First-principles data

When V4MoAs3 in I4/mcm, tetragonal is calculated with PBE, the V/N is 14.3 Å³/atom.
When Li2Pt in P63/mmc is calculated with PBE, the V/N is 14.0 Å³/atom. Experimentally, Li2Pt (P6/mmm) has a volume of 13.52 Å³/atom (diffraction).
When Ga6AlN3As4 in R3m, rhombohedral is calculated with r2SCAN+D3(BJ), the V/N is 17.4 Å³/atom.
We ran PBE on SrBaTi2O6 in Fm-3m, cubic and found that its V/N is 12.7 Å³/atom.
We ran SevenNet-0+D3(BJ) (machine-learned potential) on SrCaZr2O6 in Imm2, orthorhombic (pressure: 20 GPa) and found that its V/N is 12.3 Å³/atom.
When Hg2ZnTe3 in P3m1, trigonal is calculated with PBEsol, the V/N is 32.3 Å³/atom.
We ran SevenNet-0 (machine-learned potential) on MgZn3S4 in Pmm2, orthorhombic (ε_biax = +1% in the (001) plane) and found that its V/N is 21.1 Å³/atom.
When Mn5HgTe6 in P3m1, trigonal is calculated with PBE, the V/N is 33.1 Å³/atom.